First-principles data

Formula, Space group, Case, experiment, Functional, Remark, Result
HgNa2SiTe4, I-42m, -, -, vdW-DF3-opt2, without LO-TO splitting, top optical phonon 358 cm⁻¹
AlNaS4Zn2, I-42m, -, -, DSH, -, calculated band gap 4.47 eV
BaO3Pd, P63mc, "ε = +2.4% along [11-20], all other strain components zero", -, B3PW91, -, calculated band gap 3.60 eV
AlCu, Pm-3m, under biaxial strain of +0.8% in the (001) plane, unstrained AlCu (C2/m): volume 14.03 Å³/atom (diffraction), HISS, -, volume 13.2 Å³ per atom
La2MgNa, Pmm2, -, -, r2SCAN, -, calculated band gap 0.00 eV
Zn2SiO4, I-42d, -, "Zn2SiO4 (willemite, R-3): band gap 5.4 eV", HSE06, -, calculated smallest direct gap 4.808 eV
Cu3Hf3Mo2Ti3W, Imm2, -, -, PBEsol, -, volume 15.8 Å³ per atom
AsPdRh, F-43m, in the RhNiAs lattice, -, AM05, -, density of states within about 0.2 eV of the Fermi level 0.514 states/eV per atom; mean Fermi velocity 4.655 10⁵ m/s
Heusler Co2MnSb, Fm-3m, -, -, TM, -, volume 13.1 Å³ per atom
ordered Rb3AuI0.5Br1.5, C2, in the Cs6Au2IBr3 lattice, -, r2SCAN+D4, -, mean electronic relative permittivity 2.579; long-wavelength refractive index (mean over directions) 1.606
Ga3AlBAs5, R3m, -, -, r2SCAN, doubtful: the gap is so narrow that the bands may be inverted, mean electron mass 0.09 electron masses
ordered Sc0.5Ga0.25Al0.25N, P4/mmm, at p = 1.5 GPa, -, PET-OMAD-S+D3(BJ) (machine-learned potential), -, volume 9.9 Å³ per atom
B4TaV, P6/mmm, superlattice with 2/2 periodicity, -, BEEF-vdW, -, calculated band gap 0.00 eV
GeKMg3P4Rb, P2, -1.2% [001] uniaxial strain, -, HSE06, -, lattice constant a 5.976 Å; lattice constant b 5.985 Å; lattice constant c 7.564 Å; density 2.587 g/cm³; mean distance to the nearest neighbour 2.676 Å; shortest distance from P to its first shell of neighbours 2.395 Å
AlRh2Ta, I4/mmm, -, -, PBEsol, -, lattice constant a 4.030 Å; lattice constant c 7.165 Å; density 11.81 g/cm³; mean distance to the nearest neighbour 2.696 Å
PbSe5Sr4, I4/m, -, -, HSE06, -, calculated band gap 2.76 eV
ZnTl2SnSb4, I-42m, -, -, r2SCAN+SOC, -, volume 34.2 Å³ per atom
Ag2AuZr, I-4m2, -, -, EAM (force field), doubtful: it relaxed to a cell whose proportions differ from the given one's by over 8%, elastic constant C44 50.30 GPa; Poisson's ratio (Hill average) 0.404; longitudinal speed of sound in a polycrystal 3.639 km/s; transverse speed of sound in a polycrystal 1.459 km/s; elastic Debye temperature 185.7 K
CuZnAs, P63mc, +2.4% biaxial strain in the (11-20) plane, -, HSE12s, -, volume 18.8 Å³ per atom
ordered Hg0.25Mg0.75Te0.5Se0.5, Amm2, -, -, SevenNet-0+D3(BJ) (machine-learned potential), -, shear modulus (Hill average) 11.96 GPa; Young's modulus (Hill average) 32.83 GPa; highest zone-centre vibration of the computed cell 278.1 cm⁻¹; energy of mixing from HgMg3Te4 and HgMg3Se4 in the Amm2 structure 7.983 meV/atom; Poisson's ratio (Hill average) 0.372; longitudinal speed of sound in a polycrystal 3.505 km/s
Ru4Ti3W, Pmmm, -, -, PBEsol, -, bulk modulus 255 GPa
IrLa, P63/mmc, -, -, HSE06, -, calculated band gap 0.00 eV
CoSnCl4F2, P-1, -, -, HSE06, doubtful, hole mass (harmonic mean over directions) 3.799 m_e
Mo2SbSn3, Fmm2, -, -, PET-OMat-S (machine-learned potential), -, volume 21.0 Å³ per atom